{"formula": "hexagonal La2Si3O9", "sg": "No. 176", "xc": "LDA", "energy of formation [eV per atom]": -3.46}
{"formula": "trigonal HfSi3C2Ge2", "sg": "No. 156", "xc": "PBE", "energy of formation [eV per atom]": 0.10}
{"formula": "BaH2", "sg": "Pnma", "xc": "LDA", "remark": "doubtful: it includes the strain energy of another functional's geometry", "energy of formation [eV per atom]": -0.65, "experimental value": "formation enthalpy -171.5 kJ/mol, or -0.5925 eV/atom (orthorhombic, 298 K)"}
{"formula": "rhombohedral ordered Cs0.5Na0.5F", "sg": "No. 166", "xc": "SevenNet-0 (machine-learned potential)", "energy of formation [eV per atom]": -2.55}
{"formula": "rhombohedral Al10MoNb", "sg": "No. 148", "xc": "PET-OMat-S (machine-learned potential)", "energy of formation [eV per atom]": -0.23}
{"formula": "orthorhombic RuTaO4", "sg": "No. 47", "xc": "SCAN", "remark": "doubtful: it includes the strain energy of another functional's geometry", "energy of formation [eV per atom]": -2.10}
{"formula": "cubic Sn3Y", "xc": "PBEsol", "energy of formation [eV per atom]": -0.52, "experimental value": "formation enthalpy -209.2 kJ/mol (calorimetry)"}
{"formula": "orthorhombic ordered K0.75Li0.25Ge", "sg": "No. 62", "xc": "PET-OMat-S+D3(BJ) (machine-learned potential)", "energy of formation [eV per atom]": -0.27}
{"formula": "cubic AlLa3", "sg": "No. 221", "xc": "PBEsol", "energy of formation [eV per atom]": -0.20}
{"formula": "monoclinic Pt4SiPb3", "sg": "No. 6", "xc": "WC", "remark": "doubtful: it includes the strain energy of another functional's geometry", "energy of formation [eV per atom]": -0.26}
{"formula": "orthorhombic CoTbSi", "sg": "No. 62", "xc": "PBE", "energy of formation [eV per atom]": -0.71}
{"formula": "SnGeRhVTe6", "case": "freestanding sheet", "xc": "r2SCAN", "remark": "doubtful: it includes the strain energy of another functional's geometry", "energy of formation [eV per atom]": -0.26}
{"formula": "ordered SnS0.5Se1.5", "case": "freestanding sheet", "xc": "PBE", "energy of formation [eV per atom]": -0.35}
{"formula": "orthorhombic NiFe2Mn2", "sg": "No. 42", "xc": "PBE", "energy of formation [eV per atom]": 0.07}
{"formula": "tetragonal ZnGeTe2", "sg": "No. 123", "xc": "PBE", "energy of formation [eV per atom]": -0.13}
{"formula": "PbCaNb2O6", "sg": "P4/mmm", "xc": "r2SCAN", "remark": "doubtful: it includes the strain energy of another functional's geometry", "energy of formation [eV per atom]": -2.63}
{"formula": "orthorhombic NiPtFeMn", "sg": "No. 65", "xc": "AM05", "remark": "doubtful: it includes the strain energy of another functional's geometry", "energy of formation [eV per atom]": 0.00}
{"formula": "monoclinic V2NbHfO8", "sg": "No. 3", "xc": "r2SCAN", "remark": "doubtful: it includes the strain energy of another functional's geometry", "energy of formation [eV per atom]": -2.94}
{"formula": "trigonal ordered Mg0.5Zn0.5Se", "sg": "No. 156", "case": "P3m1 atomic arrangement with 12% mixed pairs", "xc": "SCAN", "remark": "doubtful: it includes the strain energy of another functional's geometry", "energy of formation [eV per atom]": -1.09}
{"formula": "trigonal InAl5N6", "sg": "No. 157", "xc": "PET-OMAD-S (machine-learned potential)", "energy of formation [eV per atom]": -1.23}
{"formula": "RbNaO8Br2", "sg": "R3m", "xc": "PBE+D3(BJ)", "remark": "doubtful", "energy of formation [eV per atom]": -0.30}
{"formula": "trigonal Sn4ZrS8Se2", "sg": "No. 156", "xc": "optB88-vdW", "remark": "doubtful: it includes the strain energy of another functional's geometry", "energy of formation [eV per atom]": -0.74}
{"formula": "rhombohedral AlVO3", "sg": "No. 155", "xc": "PBEsol", "energy of formation [eV per atom]": -2.66}
{"formula": "trigonal ordered Ge0.5Si0.5O2", "sg": "No. 150", "xc": "r2SCAN", "energy of formation [eV per atom]": -2.39}